NiS₃Sb [C2/m, #12] | rVV10 | lattice parameter a: 6.784 Å | b-axis lattice constant: 10.76 Å | c lattice constant: 6.094 Å | crystallographic density Dx: 4.542 g/cm3 | nearest-neighbor distance averaged over all atoms: 2.389 Å | conventional unit-cell parameter β: 114.5 degrees
ordered Ga₀.₅Al₁.₅O₃ [Cm, #8], (001)-plane biaxial strain: -0.75% | PET-MAD-S 1.6 (machine-learned potential) | volume per atom: 9.6 Å^3/atom
Al₂C₃Zr₅ [R3̄m, #166], ε_[0001] = -2.4%, uniaxial | optB88-vdW | density of electronic states g(E) within roughly 0.2 eV on either side of the Fermi level: 0.289 states/eV per atom
YNb [Cm], -2% uniaxial strain along [100] | DFT (PBE) | lattice parameter a: 9.130 Å | b-axis lattice constant: 6.086 Å | c lattice constant: 6.021 Å | crystallographic density Dx: 6.155 g/cm3 | nearest-neighbor distance averaged over all atoms: 2.889 Å | smallest first-neighbour distance of niobium: 2.585 Å
B₂InN₃ [Cmc2₁, #36] | DFT (PBEsol) (remark: without LO-TO splitting) | highest-frequency Γ mode without LO–TO splitting: 1035 cm-1
FeNiPdPt [P2/m, #10], ε_[100] = +4.5%, uniaxial | DFT (PBEsol) | volume per atom: 13.4 Å^3/atom
Ag₂O₃Te [Pma2, #28] | PBE+D3(BJ) | average high-frequency dielectric constant: 6.786 | static refractive index n(0) averaged over directions: 2.605
Pb₂W [P6₂22, #180], (0001)-plane biaxial strain: +1% | DFT (PBE) | density of electronic states g(E) within roughly 0.2 eV on either side of the Fermi level: 0.596 states/eV per atom
CoFeNi₂ [Cm, #8] | MACE-MPA-0 (machine-learned potential) | wavenumber of the lowest-lying optical phonon at the Brillouin zone centre (negative if imaginary): 125.1 cm-1
Mo₄NbY [F4̄3m, #216] | DFT (PBEsol) | density of electronic states g(E) within roughly 0.2 eV on either side of the Fermi level: 0.550 states/eV per atom
AlInN₄Sc₂ [Fmmm, #69] | DFT (PBEsol) | CBM effective mass: 0.46 m_e
Mn₂O₅Sr₂ [P4/mmm, #123], P4/mmm starting geometry | DFT (PBEsol) (remark: not the ground state) | density of electronic states g(E) within roughly 0.2 eV on either side of the Fermi level: 0.123 states/eV per atom | spin polarization near the Fermi level: 40.09 % | highest spin moment of any atom: 3.192 μ_B | total energy with respect to the Pbam structure: 18.12 meV per atom [experiment: Mn2O5Sr2 (Pbam): ordered moment 3.44 μB (for Mn, 20 K, neutron powder diffraction)]
Ge₂Ni [Cmce, #64], (001)-plane biaxial strain: +2% | rVV10 | density of electronic states g(E) within roughly 0.4 eV on either side of the Fermi level: 0.387 states/eV per atom
AuO₈SbTe₂ [P2, #3] | LAK | calculated min. direct gap: 1.157 eV
Al₂GaInN₄ [P4̄2m, #111], shear strain of +6.75% between the [110] and [001] directions | DFT (PBEsol) | calculated min. direct gap: 1.767 eV
Cs₄O₆TeW [P3, #143], shear strain of +6.75% between the [11̄00] and [112̄0] directions | PET-OMAD-S (machine-learned potential) | E_strained − E_unstrained: 1.743 meV per atom | τ_shear: 0.420 GPa